Simulation summary

## elpasolite cesium silver bismuth chloride
the RPA on formation and cohesion (on PBEsol's orbitals) results
RPA formation energy: -1.51 eV atom⁻¹
cohesive energy in the random-phase approximation: 2.80 eV atom⁻¹

## Li1 Lu1 O2 (space group No. 61)
HSE06 results
calculated minimum direct band gap: 6.26 eV
mass density: 7.61 g/cm3
energy above the convex hull of competing phases: 30 meV atom⁻¹

## cesium auride (CsAu) (space group No. 225)
PBE results
average volume per atom: 51.3 Å³ per atom
expt.: CsAu (Pm-3m): volume = 38.71 Å³/atom (diffraction)

## Fe3 Ge3 Ni6 O16 (space group No. 5)
r2SCAN results
formation energy: -1.52 eV atom⁻¹

## Mn1 Sb1 Zn1 (space group No. 160)
r2SCAN results
formation energy: -0.05 eV atom⁻¹

## Be1 Mg4 Ni2 (space group No. 139)
r2SCAN+rVV10 results
average volume per atom: 16.9 Å³ per atom

## Au4 Ce1 In2 (space group No. 139)
PBE results
formation energy: -0.43 eV atom⁻¹

## Cd1 Ge1 Na2 O4 (space group No. 121)
r2SCANh results
calculated E$_{gap}$: 3.31 eV